## Ti2HfSiO8 (Pmmn)
HSE06 results
calculated bandgap energy: 3.3 eV

## Pd2Te3 (R-3m)
HSE06 results
calculated bandgap energy: 0.0 eV

## In5SiS4 (I4/m), on the lattice of Sc5SiS4
PBEsol results
calculated bandgap energy: 0.0 eV

## Ruddlesden-Popper strontium orthotitanate, +4.5% uniaxial strain along [110]
GW (G0W0@PBEsol) results
calculated bandgap energy: 3.7 eV
expt.: unstrained Sr2TiO4 (I4/mmm): band gap = 3.52 eV (powder, 295 K, diffuse reflectance)

## KOsBr6 (potassium osmium bromide) (R-3m), at 1 GPa
GAM results
remark: doubtful: the gap is so narrow that the bands may be crossed or inverted
calculated bandgap energy: 0.1 eV

## intermetallic Ta2Co3Al (P4/mmm)
TPSS results
calculated bandgap energy: 0.0 eV

## GdNiSb2 (gadolinium nickel antimonide) (P4/nmm)
PBEsol results
calculated bandgap energy: 0.0 eV

## KNaAl2Ge2 (potassium sodium aluminum germanide) (P4mm)
HSE06 results
calculated bandgap energy: 0.0 eV